Calculated properties

1. orthorhombic AgKO2 (Pmmm), biaxial ε_∥ = -3%, (001) plane: DFT (PBEsol) computed band gap 0.7 eV
2. monoclinic FeKSe2 (C2/c), biaxial ε_∥ = -1.5%, (001) plane: HSE06 hybrid DFT computed band gap 2.0 eV
3. Nb2SiC (P63/mmc), +2% biaxial strain in the (0001) plane: revTPSS computed band gap 0.0 eV
4. VPt2SSe5 (P3m1), on the lattice of TaPt2SSe5: DFT (PBEsol) computed band gap 0.0 eV
5. orthorhombic Zn2MoTi2Zr (Cmmm), +1.5% [001] uniaxial strain: r2SCAN meta-GGA computed band gap 0.0 eV
6. MnFe5Tl4 (P4/mmm): DFT (PBEsol) computed band gap 0.0 eV
7. Sn3O4 (P21/c), +3% biaxial strain in the (100) plane, other dimensions held: HSE06 hybrid DFT computed band gap 2.8 eV; vs measured: Sn3O4 (P21/c): band gap = 2.46 eV (powder, nanostructure, UV-vis diffuse reflectance)
8. trigonal AlCo2Si2 (P-3m1), biaxial ε_∥ = -3%, (0001) plane: DFT (PBEsol) computed band gap 0.0 eV
9. SiSbTe3 (Cm): HSE06 hybrid DFT computed band gap 0.0 eV; vs measured: SiSbTe3 (R-3): band gap = 0.6 eV (powder, optical absorption edge)
10. tetragonal Na2H4InO4F (P4/nmm): GW (G0W0 from r2SCAN) computed band gap 6.2 eV
11. orthorhombic Al8Cu3Ru (C222): DFT (PBEsol) computed band gap 0.0 eV
12. HfTi3Si2C6 (P3m1), +0.8% uniaxial strain along [11-20]: r2SCAN meta-GGA computed band gap 1.0 eV
13. 3R-WS2 (R3m): HSE06 hybrid DFT computed band gap 1.6 eV; vs measured: optical gap = 2.07 eV (3R)
14. tetragonal Pd4W3V5 (I4mm), I4mm ordering, 67% unlike pairs: r2SCAN meta-GGA computed band gap 0.0 eV
15. rock salt HgSe (Fm-3m), at p = 1.5 GPa: DFT (PBEsol) computed band gap 0.0 eV; vs measured: HgSe (F-43m) at ambient pressure: band gap = 0.0 eV (zero-gap material)
16. hexagonal TiS (P-6m2), under biaxial strain of +2.4% in the (11-20) plane, other dimensions fixed: HSE06 hybrid DFT computed band gap 0.0 eV
17. MgGeO3 (P21/m), at 1 GPa: HSE06+D3 computed band gap 5.2 eV; vs measured: MgGeO3 (Pbca) at ambient pressure: optical gap = 5.68 eV (polycrystal, 295 K, diffuse reflectance)
18. tetragonal CuAg3S2 (I4_1/a), biaxial ε_∥ = -1.6%, (001) plane: mTASK computed band gap 1.6 eV; vs measured: unstrained CuAg3S2 (jalpaite, I41/amd): optical gap = 1.05 eV (optical reflectance)
19. rhombohedral Sn4PdNi2 (R-3m): WC computed band gap 0.0 eV
20. monoclinic InGaO3 (P2/m): GAM computed band gap 0.5 eV; vs measured: InGaO3 (β-Ga2O3 type, C2/m): band gap = 3.3 eV (approximate)
21. Tm2O2Se (P-3m1), on the lattice of Tm2O2S: LDA (VWN) computed band gap 0.0 eV
22. MgTl2CdF6 (P4/mmm), at 3 GPa: GAM computed band gap 3.9 eV
23. GdCuSi (P63/mmc): LDA+U+SOC computed band gap 0.0 eV
24. InTlF6 (R-3): HSE06 hybrid DFT computed band gap 4.7 eV
25. cubic CoIrZrMg (P-43m): DFT (PBEsol) computed band gap 0.0 eV
26. delafossite ScAgO2: evGW@r2SCAN computed band gap 4.3 eV; vs measured: optical gap = 3.8 eV (powder, diffuse reflectance)
27. orthorhombic C2HgN2O2 (Cmce): r2SCAN meta-GGA computed band gap 4.0 eV; vs measured: optical gap = 4.4 eV (optical measurement)
28. BiAgCs2Cl6 double perovskite (Fm-3m): HSE06 hybrid DFT computed band gap 2.7 eV; vs measured: band gap = 2.77 eV (double perovskite)
29. orthorhombic Sn2Y (Cmcm), biaxial ε_∥ = -1.2%, (001) plane: DFT-LDA computed band gap 0.0 eV
30. trigonal RhSrO6Br (P312), constrained to the SrRhO6I lattice: HSE06 hybrid DFT (remark: doubtful: two programs disagree under PBEsol) computed band gap 2.4 eV
31. tetragonal Zn2Pd5Mg (I4/mmm): DFT-LDA computed band gap 0.0 eV
32. C9H9NO2 (P-1), +1.2% biaxial strain in the (001) plane: DD-RSH-CAM computed band gap 5.7 eV